Task: estimate the revPBE+D3 result for monoclinic tungsten trioxide in P21/c, #14 (remark: D3 may have made this false).
Answer: unit-cell edge length a 7.356 Å, b lattice parameter 7.510 Å, length of lattice vector c 10.732 Å and angle β between lattice vectors a and c 132.19 deg
As measured, WO3 (P21/c) has a = 7.297, b = 7.528, c = 7.68 Å (monoclinic, powder, P21/n setting, XRD Rietveld refinement, on the paper's own axes).

Task: estimate the r2SCAN+D3 result for manganocolumbite (manganese niobate) (remark: D3 may have made this false).
Answer: unit-cell edge length a 14.380 Å, b lattice parameter 5.748 Å and length of lattice vector c 5.060 Å
In experiments on it, a = 14.424, b = 5.761, c = 5.084 Å (diffraction, on the paper's own axes).